Simulation summary

Compound & Space group & System & Method & Remark & Calculated band gap [eV] & measured \\
\hline
WMoS$_{4}$ & P-6m2 & -1.2% strain applied along the [11-20] axis & GFN1-xTB (tight binding) & - & 1.03 & unstrained WMoS4 (alloy, P63/mmc): band gap = 1.4 eV (photoluminescence at ambient conditions) \\
InB$_{2}$N$_{3}$ & Cmc2$_{1}$ & +0.75% biaxial strain parallel to (100) & PBE0@PBE & - & 2.54 & - \\
ferroelectric orthorhombic zirconia & - & +1.2% strain applied along the [100] axis & HSE06@PBE & - & 5.89 & ZrO2 (phase not stated): band gap = 5.8 eV (gate oxide) \\
molybdenum trioxide (MoO$_{3}$) & Cmcm & - & rev-vdW-DF2 & doubtful: the gap is so narrow that the bands may be crossed or inverted & 0.06 & MoO3 (orthorhombic alpha-MoO3, Pnma): band gap = 3.2 eV \\
RuCoNi & C2/m & - & DFT (PBEsol) & - & 0.00 & - \\
GeSi$_{5}$N$_{8}$ & R-3m & at a pressure of 3 GPa & DFT (PBE) & - & 2.43 & - \\
Ti3Ta2Al11 & P4mm & - & DFT (r2SCAN) & - & 0.00 & - \\
rock-salt lithium bromide & - & - & PBEsol0 & - & 6.85 & band gap = 7.6 eV (rock salt, mostly low-temperature values) \\